Simulation summary

Q: What does r2SCAN meta-GGA give for rhombohedral Al4InAs4Sb in R3m, no. 160?
A: The frequency of the lowest Γ-point optical mode (negative values denote imaginary frequencies) is 40.88 cm⁻¹, the κl,avg (300 K) is 26.46 W/(m·K), the basal-plane (⊥ c) lattice thermal conductivity at T = 300 K is 32.92 W/(m·K) and the κl,avg (300 K, no isotope scattering) is 26.65 W/(m·K).

Q: What does HSE06 hybrid DFT give for cubic GaRh7 in Fm-3m, no. 225 (uniaxial [001] strain of +1.6%)?
A: The frequency of the lowest Γ-point optical mode (negative values denote imaginary frequencies) is 115.7 cm⁻¹.

Task: estimate the SevenNet-0 (machine-learned potential) result for Ta2Mo2GeSi in P4mm.
Answer: frequency of the lowest Γ-point optical mode (negative values denote imaginary frequencies) 69.78 cm⁻¹

Task: estimate the DFT (PBEsol) result for monoclinic InTl3P2As2 in C2, no. 5.
Answer: frequency of the lowest Γ-point optical mode (negative values denote imaginary frequencies) 33.49 cm⁻¹

Q: What does Stillinger-Weber (force field) give for rhombohedral Zn4Hg2S5Se in R3m, no. 160 (biaxially strained by +2% in the (0001) plane, cell otherwise fixed)?
A: The frequency of the lowest Γ-point optical mode (negative values denote imaginary frequencies) is 29.55 cm⁻¹.

Q: What does MACE-MPA-0 (machine-learned potential) give for Pt2Ni3 in R-3m?
A: The frequency of the lowest Γ-point optical mode (negative values denote imaginary frequencies) is 54.47 cm⁻¹.

Task: estimate the r²SCAN+D3(BJ) result for orthorhombic BrCl in Cmcm, no. 63 (remark: doubtful: it relaxed to a cell whose proportions differ from the given one's by over 8%).
Answer: frequency of the lowest Γ-point optical mode (negative values denote imaginary frequencies) 26.54 cm⁻¹

Q: What does r²SCAN+D3(BJ) give for tetragonal SnS2 in P42/nmc, no. 137?
A: The frequency of the lowest Γ-point optical mode (negative values denote imaginary frequencies) is 42.10 cm⁻¹, the κl,avg (300 K) is 9.999 W/(m·K), the basal-plane (⊥ c) lattice thermal conductivity at T = 300 K is 14.59 W/(m·K), the lattice contribution to the c-axis thermal conductivity at 300 K is 0.826 W/(m·K) and the κl,avg (300 K, no isotope scattering) is 10.30 W/(m·K).
As measured, SnS2 (P-3m1) has a thermal conductivity of 3.45 W/(m K) (nanostructure, 16 nm, in the basal plane, 295 K, microfabricated thermoelectric measurement platform).

Task: estimate the DFT (PBEsol) result for monoclinic Al2Ga2P3Sb in C2, no. 5.
Answer: frequency of the lowest Γ-point optical mode (negative values denote imaginary frequencies) 86.95 cm⁻¹

Task: estimate the r2SCAN meta-GGA result for tetragonal MoV4C4 in I4/m, no. 87.
Answer: frequency of the lowest Γ-point optical mode (negative values denote imaginary frequencies) 129.2 cm⁻¹

Q: What does HSE06+D3 give for trigonal Sr2SeI2 in P-3m1, no. 164?
A: The frequency of the lowest Γ-point optical mode (negative values denote imaginary frequencies) is 43.32 cm⁻¹.

Task: estimate the r2SCAN meta-GGA result for Cd2SeTe in I-42d.
Answer: frequency of the lowest Γ-point optical mode (negative values denote imaginary frequencies) 38.51 cm⁻¹, κl,avg (300 K) 4.736 W/(m·K), basal-plane (⊥ c) lattice thermal conductivity at T = 300 K 4.657 W/(m·K), lattice contribution to the c-axis thermal conductivity at 300 K 4.893 W/(m·K) and κl,avg (300 K, no isotope scattering) 4.784 W/(m·K)

Task: estimate the HSE06 hybrid DFT result for TaCo2Al in Fm-3m (-0.75% uniaxial strain along [110]).
Answer: frequency of the lowest Γ-point optical mode (negative values denote imaginary frequencies) 195.9 cm⁻¹

Task: estimate the r²SCAN+rVV10 result for Zr2S3Te in P3m1.
Answer: frequency of the lowest Γ-point optical mode (negative values denote imaginary frequencies) 26.25 cm⁻¹

Q: What does rVV10 give for monoclinic As3PSe6 in Pm, no. 6?
A: The frequency of the lowest Γ-point optical mode (negative values denote imaginary frequencies) is 52.57 cm⁻¹.

Q: What does DFT (PBEsol) give for rhombohedral TlO3Cl in R3m, no. 160?
A: The frequency of the lowest Γ-point optical mode (negative values denote imaginary frequencies) is 56.89 cm⁻¹, the average high-frequency dielectric constant is 3.463, the direction-averaged n(0) is 1.861 and the optical anisotropy Δn (ne − no) is -0.159.

Q: What does rVV10 give for TiO3 in Cmcm?
A: The frequency of the lowest Γ-point optical mode (negative values denote imaginary frequencies) is 137.0 cm⁻¹.

Q: What does PET-MAD-S 1.6 (machine-learned potential) give for hexagonal Ga2Sc in P6/mmm, no. 191?
A: The frequency of the lowest Γ-point optical mode (negative values denote imaginary frequencies) is -25.29 cm⁻¹.

Q: What does DFT (PBEsol) give for trigonal MgBa2S3 in P-3m1, no. 164 (using the Sr2MgS3 cell parameters)?
A: The frequency of the lowest Γ-point optical mode (negative values denote imaginary frequencies) is 83.24 cm⁻¹.

Task: estimate the r2SCAN meta-GGA result for pyrochlore Ti2Lu2O7 (at a pressure of 6 GPa).
Answer: frequency of the lowest Γ-point optical mode (negative values denote imaginary frequencies) 32.20 cm⁻¹, average high-frequency dielectric constant 5.471, direction-averaged n(0) 2.339 and optical anisotropy Δn (ne − no) 0.000

Q: What does r²SCAN+rVV10 give for monoclinic HfSSe in C2/m, no. 12 (using the PtSSe cell parameters)?
A: The frequency of the lowest Γ-point optical mode (negative values denote imaginary frequencies) is 58.06 cm⁻¹.

Task: estimate the r²SCAN+D3(BJ) result for In2Te2BrI in Cm.
Answer: frequency of the lowest Γ-point optical mode (negative values denote imaginary frequencies) 21.14 cm⁻¹

Task: estimate the DFT (PBEsol) result for HfTiGe2O8 in Cm.
Answer: frequency of the lowest Γ-point optical mode (negative values denote imaginary frequencies) 97.17 cm⁻¹

Q: What does HSE06 hybrid DFT give for orthorhombic CuRuZr4 in Cmmm, no. 65?
A: The frequency of the lowest Γ-point optical mode (negative values denote imaginary frequencies) is 108.4 cm⁻¹.